Calculations on LaO3Y (Imma) ((100) biaxial strain, ε_∥ = +2%, ε_⊥ = 0) with DFT (r2SCAN) yield a m_e* of 0.76 mₑ. Calculations on Co2Nb2TiW (I4mm) ((001) plane strained biaxially by -1.5%) with DFT (r2SCAN) yield a lattice parameter a of 4.372 Å, a cell length c of 18.17 Å, a calculated density of 10.24 g/cm^3, a mean NN distance of 2.635 Å, a shortest Ti–neighbor distance in the first coordination shell of 2.586 Å and a distance from titanium to the furthest atom in its first coordination sphere of 3.182 Å. With MACE-MPA-0 (machine-learned potential), we obtain for Ni7Rh3 (C2/m) a V/N of 12.1 Å^3/atom. With hybrid DFT (HSE06), we obtain for MnW3Co8 (P-4m2) a near-Fermi-level density of states (DOS, window half-width ≈ 0.4 eV) of 0.408 states/eV per atom, a spin polarization near E_F of -27.42 % and a largest single-site spin moment (m_max) of 3.962 Bohr magnetons. With DFT (PBEsol), we obtain for CrMo2N (P63/mmc) a total magnetic moment per atom of 0.33 μB per atom. Calculations on SSe3Zn4 (Amm2) with hybrid DFT (HSE06) yield a computed E_gap of 2.53 eV. Calculations on Ga2RhV5 (P-4m2) with MACE-MPA-0 (machine-learned potential) yield a V/N of 13.6 Å^3/atom. Calculations on Sn2GePb (P-6m2) (-1.6% biaxial strain in the (10-10) plane) with DFT (r2SCAN) yield a cell length c of 14.82 Å, a calculated density of 6.537 g/cm^3, a mean NN distance of 2.701 Å, a shortest Pb–neighbor distance in the first coordination shell of 2.834 Å, a distance from lead to the furthest atom in its first coordination sphere of 2.942 Å and a lattice strain perpendicular to the (10-10) planes of 1.214 %. Calculations on C2GaHgMn4 (P-6m2) (magnetic ordering: ferromagnetic) with DFT (r2SCAN) (remark: doubtful) yield a V/N of 12.2 Å^3/atom. Calculations on BaAu3Si (P4/nmm) with r2SCAN+rVV10 yield a ΔH_f of -0.59 eV/atom. Calculations on CrIrTe (Cmcm) with MN12-SX yield a near-Fermi-level density of states (DOS, window half-width ≈ 0.2 eV) of 0.176 states/eV per atom. Calculations on cubic CaF2 with WC yield a hole eff. mass (directional harmonic avg.) of 1.954 mₑ. Calculations on Fe6MnPd (Pmm2) with PET-OMat-S (machine-learned potential) yield a ΔH_f of 0.07 eV/atom. Calculations on Ca2Co2N3 (C2/m) with DFT (PBEsol) yield a near-Fermi-level density of states (DOS, window half-width ≈ 0.2 eV) of 0.759 states/eV per atom, a largest single-site spin moment (m_max) of 0.006 Bohr magnetons and a spin polarization near E_F of -3.72 %. Calculations on Cl6MgZn2 (C2/m) with GW (G0W0 from PBE) yield a computed E_gap of 6.60 eV. Calculations on MgHg2Be2Se5 (I-4m2) with DFT (r2SCAN) yield a m_e* of 0.13 mₑ. Calculations on Ge2H4O2SSe (Pc) with HSE06+D3 yield a calculated density of 3.255 g/cm^3, a mean NN distance of 1.606 Å, a lattice parameter a of 5.735 Å, a unit cell dimension b of 6.283 Å, a cell length c of 8.649 Å and a lattice angle β of the conventional cell of 106.9 °. With hybrid DFT (HSE06), we obtain for Cd2Hg2SeTe3 (Fmm2) a computed E_gap of 0.61 eV. Calculations on BaHg2P2 (P-3m1) with DFT (PBEsol) yield a softest optical mode frequency at q = 0 (negative if unstable) of 43.28 cm^-1. Calculations on cotunnite HfO2 (Pnma) with GW (G0W0 from HSE06) yield an absorption edge at α = 10 μm⁻¹ of 6.874 eV, a R at 589 nm of 14.03 %, a n at 589 nm of 2.198, an imaginary refractive index (589 nm) of 0.000, a n at 193 nm of 2.740 and an imaginary refractive index (193 nm) of 0.039. When HfO2 (phase not stated) is measured, the refractive index is 1.95 (infrared). Calculations on Ag2BeSe3SiTe (P1) with BEEF-vdW (remark: doubtful: it includes the strain energy of another functional's geometry) yield a ΔH_f of -0.28 eV/atom. Calculations on Fe3N2 (I4/mmm) with OFR2 yield a near-Fermi-level density of states (DOS, window half-width ≈ 0.2 eV) of 0.737 states/eV per atom, a spin polarization near E_F of -37.33 % and a largest single-site spin moment (m_max) of 2.318 Bohr magnetons. Calculations on Al3RuTa2 (P63/mmc) with PBEsol+DMFT yield a largest persistent d-electron local moment in the paramagnet of 0.084 Bohr magnetons, a largest instantaneous d-shell magnetic moment of 1.454 Bohr magnetons and a quasiparticle mass enhancement 1/Z of 1.054. With hybrid DFT (HSE06), we obtain for RhTa5 (Cmmm) (under uniaxial strain of +3% in the [100] direction, other dimensions fixed) a near-Fermi-level density of states (DOS, window half-width ≈ 0.2 eV) of 0.574 states/eV per atom, a total energy per atom referenced to zero strain of 14.49 meV/atom and a uniaxial stress (tension positive) of 8.415 GPa. With DFT (r2SCAN), we obtain for GaHNaSb (P63mc) a ΔH_f of -0.33 eV/atom. With DFT (r2SCAN), we obtain for ZnGa2S2TeSe (P1) (+1.6% uniaxial strain along [001], other dimensions held) an optical transition energy (median) of 5.500 eV, a total energy per atom referenced to zero strain of 1.757 meV/atom and a uniaxial stress (tension positive) of 1.593 GPa. Calculations on CoCuTi (I4mm) (under 5 GPa) with TM yield a computed E_gap of 0.00 eV. With DFT (PBEsol), we obtain for Ga2In2NSb3 (R-3m) a V/N of 21.3 Å^3/atom. Calculations on B19 TiAu (Pmma) (+1.5% uniaxial strain along [010]) with DFT (r2SCAN) yield a near-Fermi-level density of states (DOS, window half-width ≈ 0.2 eV) of 0.766 states/eV per atom, an average Fermi velocity of 3.580 10⁵ m/s, a spin polarization near E_F of 1.63 %, a largest single-site spin moment (m_max) of 0.900 Bohr magnetons, a total energy per atom referenced to zero strain of 1.042 meV/atom and a uniaxial stress (tension positive) of 1.413 GPa. In experiments on unstrained TiAu (orthorhombic Pmma), the ordered moment is 0.15 μB (for Ti, neutron diffraction). Calculations on F2O2Pd (P-1) with HSE06+D3 yield a lattice parameter a of 4.856 Å, a unit cell dimension b of 5.378 Å, a cell length c of 5.636 Å, a calculated density of 4.567 g/cm^3, a mean NN distance of 1.693 Å and a shortest F–neighbor distance in the first coordination shell of 1.972 Å. Calculations on Cu7Si2 (P-3m1) (under 12 GPa) with MS2 yield a V/N of 10.9 Å^3/atom. With TPSS, we obtain for BFe (Cmcm) (uniaxially strained by +1% along [010]) (remark: doubtful) a total energy per atom referenced to zero strain of 0.842 meV/atom and a uniaxial stress (tension positive) of 3.662 GPa.